CsLiI2 [P4/nmm], -1.5% uniaxial strain along [001] by DFT (r2SCAN) -> static dielectric constant 8
CsKPbF$_{6}$ [No. 156], -1% (0001) biaxial strain by SevenNet-0 (machine-learned potential) -> average volume per atom 20 Å3/atom
Y$_{2}$PtTe [No. 166] by DFT (r2SCAN) -> E$_{f}$ -1.5 eV/atom
Ca2CdI5Br [Cm] by rVV10 -> electron effective mass 0.32 m0
chalcopyrite AgGaS$_{2}$, +3% (110) biaxial strain by PET-OMat-S (machine-learned potential) -> minimum optical phonon frequency ω$_{min}$ at the Γ point (imaginary modes negative) 32.72 cm-1
alpha-SnS, under biaxial strain of +3% in the (100) plane, other dimensions fixed by DFT (PBEsol) (remark: doubtful: it relaxed to a cell whose proportions differ from the given one's by over 8%) -> strain energy E$_{s}$ 11.55 meV/atom, avg. in-plane stress (+ = tension) 2.615 GPa
Ca$_{2}$IrZn$_{6}$ [No. 164] by DFT (r2SCAN) -> ρ(300 K) 20 μΩ·cm
GeSb$_{2}$STe$_{3}$ [No. 160] by hybrid DFT (HSE06) -> calculated energy band gap 0.4 eV
TiS$_{2}$ [No. 205] by DFT (r2SCAN) -> average volume per atom 18 Å3/atom [lab value: TiS2 (C2/m): volume = 39.12 Å³/atom (diffraction)]
Ca$_{2}$AuPd [No. 123] by HISS+SOC -> minimum optical phonon frequency ω$_{min}$ at the Γ point (imaginary modes negative) 28.91 cm-1
YSc$_{2}$InN [No. 123], uniaxial strain ∥ [110]: -0.75% by PET-OMAD-S (machine-learned potential) (remark: without LO-TO splitting) -> maximum zone-center phonon frequency (no LO-TO splitting) 475 cm-1
Cu$_{2}$SnS$_{2}$Se [No. 36] by DFT (PBEsol) -> minimum optical phonon frequency ω$_{min}$ at the Γ point (imaginary modes negative) 42.55 cm-1, direction-averaged lattice contribution to the thermal conductivity at 300 K 5.425 W m-1 K-1, average lattice thermal conductivity of the isotopically pure crystal at 300 K 5.509 W m-1 K-1
YNiAs [No. 194] by mBEEF -> average volume per atom 18 Å3/atom
post-perovskite MgGeO$_{3}$ [No. 63], -1% (100) biaxial strain by hybrid DFT (HSE06) -> calculated energy band gap 4.9 eV [lab value: unstrained MgGeO3 (Pbca): optical gap = 5.68 eV (polycrystal, 295 K, diffuse reflectance)]
PbHg$_{4}$Se$_{5}$ [No. 119] by DFT (PBEsol) -> density 7.608 g cm⁻³, average nearest-neighbor distance ⟨d$_{NN}$⟩ 2.687 Å, a 4.407 Å, lattice constant c 31.56 Å, ⟨d⟩ from the Pb site to its 4 NNs 2.923 Å
Hf3Se2 [I4/mmm], +1.5% uniaxial strain along [110], other dimensions held by DFT-LDA -> near-Fermi-level density of states (DOS, window half-width ≈ 0.2 eV) 0.349 states/eV per atom, strain energy E$_{s}$ 3.996 meV/atom, applied uniaxial stress (σ > 0 for tension) 4.147 GPa
ordered Sn$_{0.5}$Ge$_{0.125}$Si$_{0.375}$ [No. 160] by hybrid DFT (HSE06) -> minimum optical phonon frequency ω$_{min}$ at the Γ point (imaginary modes negative) 31.33 cm-1
ordered NbS$_{1.25}$Se$_{0.75}$ [No. 156] by DFT-LDA -> calculated energy band gap 0.0 eV
Nb$_{4}$Co$_{5}$Ir$_{3}$ [No. 10] by PET-OMat-S (machine-learned potential) -> E$_{f}$ -0.3 eV/atom
yuanjiangite (AuSn) by hybrid DFT (HSE06) (remark: without LO-TO splitting) -> maximum zone-center phonon frequency (no LO-TO splitting) 153 cm-1
Ba$_{4}$AsSe$_{2}$I [No. 10] by PET-MAD-S 1.6+D3(BJ) (machine-learned potential) -> minimum optical phonon frequency ω$_{min}$ at the Γ point (imaginary modes negative) 42.50 cm-1
cubic Ni$_{4}$N by PET-OMat-S (machine-learned potential) (remark: without LO-TO splitting) -> maximum zone-center phonon frequency (no LO-TO splitting) 552 cm-1
Sc3RuGa3Ge2 [P-62m] by DFT (PBEsol) -> E$_{f}$ -0.7 eV/atom
Sr$_{2}$HfS$_{4}$ [No. 139], at the lattice parameters of Ba$_{2}$HfS$_{4}$ by PBE0 -> calculated lowest direct band-gap energy E$_{dir}$ 2.566 eV